## zinc-blende HgS
PBEsol results
cell volume per atom: 25.5 A^3/atom
measured: volume = 25.05 Å³/atom (diffraction)

## TiPN3 (Amm2, No. 38)
PBE results
calculated largest spacing between adjacent energy levels near the Fermi level: 0.602 eV
calculated HOMO-LUMO gap: 0.602 eV

## kesterite Cu2ZnSiSe4
r2SCAN results
cell parameter a: 5.562 Å
c-axis length: 10.93 Å

## ordered GeS0.2Te0.8 (Cm, No. 8), neutral V_Te center (site 3 of 4), cell size N_atoms = 30
PBE results
average outward movement of the atoms coordinating the defect site: -0.093 Å
maximum host-atom displacement Δr_max: 0.647 Å

## rutile GeO2 (P42/mnm), (001) surface, 4.4 Å film
rigid-ion Morse (force field) results
surface energy per unit area: 2.82 J/m²

## ordered Sb2Se1.5Te1.5 (C2/m, No. 12), 2D sheet, number of layers: 1
PBE+D3 results
CBM effective mass: 0.11 m₀

## Heusler LiPd2Ga, neutral V_Pd center, pure-element reservoirs, 32-atom supercell
AM05 results
remark: doubtful: it includes the strain energy of another functional's geometry
E_form: 1.48 eV

## AlIn3Ga2Se4S2 (Cm)
PBE+D3(BJ) results
hole effective mass m_h* harmonically averaged over directions: 0.286 m₀
energy relative to the composition-weighted average of In2GaSe2S and Al2GaSe2S in their Cm forms: -8.000 meV atom⁻¹

## ordered W0.5Mo0.5Se2 (Pmma, No. 51), 2D sheet, 2-layer
PBE+D3(BJ) results
electron affinity χ: 3.89 eV

## SbPO4, sheet
PBEsol results
CBM effective mass: 1.86 m₀

## Nb2CN (Pmm2, No. 25), neutral H_i center, pure-element reservoirs, 32-atom supercell
LDA results
remark: doubtful: it includes the strain energy of another functional's geometry
E_form: -0.43 eV

## ferroelectric LiTaO3 (R3c), (11-20) surface, 10.3 Å film
PBEsol results
electron affinity χ: 3.39 eV

## WVS4 (C2/m, No. 12), 2D sheet, 2-layer
PBE+rVV10L results
near-Fermi-level density of states (DOS, window half-width ≈ 0.2 eV): 0.503 states/eV per atom

## Li2AgSn2 (I41/amd)
LDA results
near-Fermi-level density of states (DOS, window half-width ≈ 0.2 eV): 0.247 states/eV per atom

## KHInBP2O9 (P-1)
SevenNet-l3i5 (machine-learned potential) results
formation energy: -2.12 eV/atom

## B2 CoAl(110) surface, film thickness 12.1 Å
PBE results
surface energy per unit area: 2.13 J/m²

## ordered Zr0.5Ti0.5Si (P2_1/m, No. 11), Zn_Si center (next to 2 Si, 4 Ti and 3 Zr), +1% biaxial strain in the (100) plane (indexed on the ordered cell), 12.5% Zn doping
PBE results
near-Fermi-level density of states (DOS, window half-width ≈ 0.4 eV): 0.486 states/eV per atom

## BaAgAs (P6_3/mmc, No. 194)
MACE-MPA-0 (machine-learned potential) results
cell volume per atom: 28.3 A^3/atom
measured: volume = 27.32 Å³/atom (diffraction)

## 4H-SnS2, 2D sheet, number of layers: 1
PBE+D3(BJ) results
electron affinity χ: 5.19 eV
measured: SnS2 (P-3m1): electron affinity = 4.2 eV

## ScAu3 (P6_3/mmc, No. 194)
PBE results
cell parameter a: 5.976 Å
c-axis length: 4.787 Å

## Hf5GeN8 (R-3m)
PET-OMat-S+D3(BJ) (machine-learned potential) results
cell volume per atom: 12.7 A^3/atom

## Al2SbAs (P-4m2), neutral Sb vacancy, 32-atom cell
PBEsol results
average outward movement of the atoms coordinating the defect site: -0.471 Å
maximum host-atom displacement Δr_max: 0.660 Å

## B2 Mo0.5W0.5
SCAN results
near-Fermi-level density of states (DOS, window half-width ≈ 0.4 eV): 0.475 states/eV per atom
Drude plasma energy ħω_p averaged over directions: 7.524 eV
ρ_0λ averaged over transport directions: 7.112 10⁻¹⁶ Ω m²
mixing enthalpy (reference states: Mo and W, both in space group Im-3m): -2.242 meV atom⁻¹

## ordered Cd0.5Hg0.5Te (P-4m2, No. 115)
PET-OMAD-S (machine-learned potential) results
Θ_D (elastic): 131.6 K